Within SOGGA, CoPd2Pt4 [R3m] is found to have a density of states within about 0.2 eV of the Fermi energy of 1.431 states/eV per atom, a degree of spin polarisation around EF of -12.76 % and a largest single-site spin moment (m_max) of 1.987 μ_B.

Within vdW-DF-C09, Mn2Rh3Bi [P-3m1] is found to have a ΔHf of 0.0 eV per atom.

Within HSE06+D3, tetragonal carbon ditelluride (CTe2) [P42/mnm] (remark: without LO-TO splitting) is found to have a highest-frequency Γ mode without LO–TO splitting of 1138 cm⁻¹.

cubic Cs2F6NNa [Fm-3m] was studied in r2SCAN+D3(BJ) (remark: doubtful), where its reciprocal of the direction-averaged inverse hole effective mass equals 7.147 m₀.

Within MS-B86bl, L12 Ir3Ti (at 4 GPa) is found to have a density of states within about 0.2 eV of the Fermi energy of 0.647 states/eV per atom and a Fermi velocity averaged over the Fermi surface of 4.921 10⁵ m/s.

Within GGA-PBEsol, GeSn5C2 [Pm] is found to have a density ρ of 6.732 g cm⁻³, a mean nearest-neighbor separation of 2.217 Å, a lattice constant a of 5.224 Å, a cell parameter along the b axis of 3.325 Å, a c lattice constant of 9.872 Å and a conventional unit-cell parameter β of 96.82 degrees.

Within GGA-PBEsol, hexagonal FeSnTi [P63/mmc] is found to have a density ρ of 8.168 g cm⁻³, a mean nearest-neighbor separation of 2.592 Å, a lattice constant a of 4.405 Å, a c lattice constant of 5.381 Å and an average nearest-neighbor distance at the 11-coordinate Sn site of 2.752 Å.

Within PET-OMAD-S (machine-learned potential), orthorhombic Pb5Se7Sn2 [Immm] (Immm order with 48% unlike pairs) is found to have a total energy with respect to the Immm configuration with 43% unlike-atom pairs of 0.029 meV atom⁻¹.

Within PBEsol+U, orthorhombic Ga2Gd9Zn [Cmmm] is found to have a computed bandgap of 0.0 eV.

Within GW (G0W0 from HSE06), rhombohedral BGa5InN7 [R3m] is found to have a computed bandgap of 2.0 eV.

Within OFR2, tetragonal Au3Pt2 [I4/mmm] is found to have an atomic volume of 16 Å³ per atom.

tetragonal GePt2V [I4/mmm] was studied in OFR2 (remark: not the ground state; doubtful: it includes the strain energy of another functional's geometry), where its ΔHf equals -0.4 eV per atom.

cubic CaO6PRaSc [F-43m] was studied in r²SCAN, where its computed minimum vertical band gap equals 4.041 eV.

Within r²SCAN, HgGe2SnS4 [Cmmm] is found to have a density ρ of 5.782 g cm⁻³, a mean nearest-neighbor separation of 2.763 Å, a lattice constant a of 7.778 Å, a cell parameter along the b axis of 11.13 Å, a c lattice constant of 3.932 Å and an average nearest-neighbor distance at the 6-coordinate Ge site of 2.771 Å.

triclinic C16H12N2O8PtS4 [P-1] (at 4 GPa) was studied in r2SCAN+D3(BJ), where its frequency of the lowest Γ-point optical mode (negative values denote imaginary frequencies) equals 71.73 cm⁻¹.

triclinic C8H22N2O20 [P-1] (at 4.5 GPa) was studied in CHGNet 0.3.0+D3(BJ) (machine-learned potential), where its atomic volume equals 7 Å³ per atom. Measurements on C8H22N2O20 (P-1) at ambient pressure find a volume of 9.01 Å³/atom (298 K, diffraction).

tetragonal BiCa2Cu2Sb [P-4m2] was studied in SevenNet-0 (machine-learned potential), where its B0 equals 48 GPa.

tetragonal CoPdRh6 [P4/mmm] was studied in GGA-PBEsol, where its magnetic moment per atom equals 0.0 μB/atom.

C4H5IN2O [P-1] (at 2 GPa) was studied in GLLB-SC, where its reciprocal of the direction-averaged inverse hole effective mass equals 2.507 m₀.

beta-uranium(V,VI) oxide was studied in GGA-PBEsol, where its density ρ equals 8.473 g cm⁻³, its mean nearest-neighbor separation equals 2.056 Å, its lattice constant a equals 6.983 Å, its cell parameter along the b axis equals 11.45 Å, its c lattice constant equals 8.257 Å and its shortest distance between uranium and a neighbouring atom equals 1.982 Å. In the lab, U3O8 (Cmcm) shows a density of 8.38 g/cm³ (β, orthorhombic) and a = 7.069, b = 11.445, c = 8.303 Å (diffraction, on the paper's own axes).

tetragonal HgRb2Se4Sn [I-42m] was studied in SevenNet-l3i5 (machine-learned potential), where its C44 equals 2.62 GPa, its Poisson's ratio (Voigt–Reuss–Hill average) equals 0.337, its isotropic aggregate VP equals 2.119 km/s, its transverse elastic wave velocity in the polycrystal equals 1.051 km/s and its Debye temperature (elastic) equals 109.9 K.

Within PET-OMat-S (machine-learned potential), hexagonal As2Lu6Mn [P-62m] (remark: without LO-TO splitting) is found to have a highest-frequency Γ mode without LO–TO splitting of 209 cm⁻¹.

C6H2Ga2Cl2O4 [P-1] was studied in rVV10, where its ΔHf equals -0.7 eV per atom.

Within r²SCAN, D019 SnTi3 [P63/mmc] (-0.75% uniaxial strain along [0001]) is found to have an E(ε) − E(0) of 0.780 meV atom⁻¹ and a longitudinal stress in uniaxial tension (+) or compression (−) of -1.520 GPa.